Simulation summary

With vdW-DF-C09, we obtain for Pd5ZnBi (space group No. 123) a DOS within ~0.4 eV of EF of 0.547 states/eV per atom.

With HISS+SOC, we obtain for Cs3Al2GaBi3H3 (space group No. 146) an electron effective mass m* of 0.06 mₑ.

Calculations on the neutral S vacancy (site 2 of 9) in a sheet of HfSn4S9Se (30-atom supercell, referenced to the pure elements) with PBEsol yield a formation energy E_f of 1.60 eV.

Calculations on Sn incorporated on the Ti sublattice in D019 Ti3In (1 of 18 replaced) with r²SCAN yield a cell length a of 5.946 angstrom, a lattice constant c of 4.792 angstrom, a mean dopant–neighbour distance over the 12 closest atoms of 2.982 angstrom and a change in average atomic volume of 1.218 %.

With r²SCAN, we obtain for the (100) Ti5Cu surface (space group No. 65) (8.0 Å thick film) a work function of 3.86 eV.

Calculations on Al6P5As (space group C222) with HSEsol yield a computed width of the largest electronic gap close to EF of 2.033 eV and a computed E_gap (HOMO-LUMO) of 2.033 eV.

Calculations on CdAl4Sb3AsSe (space group No. 6) with r²SCAN (remark: doubtful: it includes the strain energy of another functional's geometry) yield a formation energy of -0.42 eV per atom.

With HSE06, we obtain for the (110) Y2ZnAl surface (space group No. 225) (10.0 Å thick film) (remark: doubtful: it includes the strain energy of another functional's geometry) a surface formation energy of 1.22 J m⁻².

With HSE06, we obtain for Al incorporated on the Ge sublattice in MgLa2GeO6 (space group No. 148) (1 of 4 replaced) a computed width of the largest electronic gap close to EF of 5.778 eV, a computed E_gap (HOMO-LUMO) of 0.000 eV, a net spin magnetic moment per cell of 1 Bohr magnetons and a maximum local spin moment of 0.074 Bohr magnetons.

With SevenNet-0 (machine-learned potential), we obtain for Ba2ThCu2Se5 (space group No. 12) a polycrystalline shear modulus in the Voigt-Reuss-Hill approximation of 15.34 GPa, a Hill-averaged Young's modulus of 40.45 GPa, a Hill-averaged Poisson ratio of 0.319, a longitudinal sound velocity vl (polycrystalline) of 3.026 km s⁻¹, an isotropic aggregate VS of 1.562 km s⁻¹ and an elastic Debye temperature θD of 173.2 K.

Calculations on the neutral F vacancy in LiTl2FeF6 (space group No. 225) (40-atom supercell, referenced to the pure elements) with r²SCAN+rVV10 (remark: doubtful: the run may have ended in a false, metastable or unconverged electronic or spin state) yield a formation energy E_f of 4.44 eV.

Calculations on the (010) La3PtCu surface (space group No. 12) (8.1 Å thick film) with SG4 yield a computed band gap of 0.00 eV.

Calculations on Ge incorporated on the Al sublattice in Sr3Al2Si2 (space group No. 12) (1 of 10 replaced) with r²SCAN yield a ΔE_sub of -0.34 eV.

With vdW-DF-C09, we obtain for In7P3As3Sb (space group No. 44) a computed E_gap (HOMO-LUMO) of 0.000 eV.

Calculations on RuAl2 (space group No. 139) with rMGGAC yield a computed band gap of 0.34 eV. Measurements on RuAl2 (Fddd) find a band gap of 0.3 eV (polycrystal, 95% dense, Arrhenius fit of resistivity above 500 K).

With r²SCAN, we obtain for Ga2Al5GeSb8 (space group No. 1) (close dopant pair) a shortest Ge···Ge pair distance d_min of 4.388 angstrom.

Calculations on the (010) Mo2Si3C5 surface (space group No. 44) (7.6 Å thick film) with PBEsol+DMFT yield a maximum long-time d-shell magnetic moment in the paramagnetic phase of 0.139 Bohr magnetons, an instantaneous d-shell moment (maximum over sites) of 1.717 Bohr magnetons and a m*/m_band of 1.090.

Calculations on a neutral Cu-on-As antisite in Cu5As2O10 (space group P-1) (34-atom cell) with r²SCAN yield an average outward displacement of the defect's nearest neighbors of 0.165 angstrom and a greatest distance moved by any host atom of 0.379 angstrom.

Calculations on a neutral Ga-on-Sb antisite (site 1 of 2) in Ga2PSb (space group P1) (32-atom cell, from the pure elements) with PBEsol yield a formation energy E_f of 1.11 eV.

Calculations on ordered BiSbSTe1.5Se0.5 (space group No. 8) with LDA yield an electron effective mass m* of 0.30 mₑ.

Calculations on the (100) Ti3Ge2 surface (space group No. 127) (10.1 Å thick film) with r²SCAN yield a work function of 3.89 eV.

With PBEsol, we obtain for the (11-20) Co3PdNi2 surface (space group No. 187) (3.8 Å thick film) a total magnetic moment per atom of 1.27 Bohr magnetons per atom.

With PBEsol, we obtain for Ir incorporated on the Pd sublattice in Co3Pd (space group No. 123) (1 of 8 replaced) a ΔE_sub of 0.20 eV.

With DD-RSH-CAM, we obtain for CsZnAgS2 (space group No. 67) an optical absorption threshold at 10 per micron of 4.619 eV, a reflectivity at 589 nm of 13.35 %, a real part of the complex refractive index at 589 nm of 2.152, a k at 589 nm of 0.000, a real part of the complex refractive index at 193 nm of 2.669 and a k at 193 nm of 1.242.